DFT results

| Formula | Space group | Case | Method | Remark | Calculated direct gap E$_{g}$,dir [eV] | experiment |
|---|---|---|---|---|---|---|
| strontium magnesium oxide Sr$_{3}$MgO$_{4}$ | Pm-3m | - | DD-r²SCANH+SOC | - | 4.937 | - |
| InGa4Al2As7 | R3m | - | HSE | - | 1.056 | - |
| ordered SnSe$_{0.75}$Te$_{0.25}$ | - | free-standing 2D crystal, cell parameters taken from Ge$_{4}$Se$_{3}$Te | GGA-PBEsol | doubtful: the cells may differ in a second way, such as a distortion that only some of them made, so their differences needn't come from the stated change | 0.314 | - |
| h-GaTe | - | - | TASK | - | 1.752 | GaTe (P63/mmc): smallest direct gap = 1.45 eV (film, optical transmission) |